tungsten diarsenide (P6222) by HSE06 -> theoretical band gap Eg 0.00 eV
Sn3PbO4, sheet, +0.8% uniaxial strain in its plane, at right angles to a shortest lattice vector by rSCAN -> theoretical band gap Eg 3.05 eV
alpha-silicon nitride (P31c) by PBE+D4 -> theoretical band gap Eg 4.72 eV; vs experiment: optical gap = 5.6 eV (powder, diffuse reflectance edge)
lithium iron telluride Li2FeTe2 (P-4m2), +1% biaxial strain in the (001) plane, other dimensions held by LDA (remark: not the ground state) -> theoretical band gap Eg 0.00 eV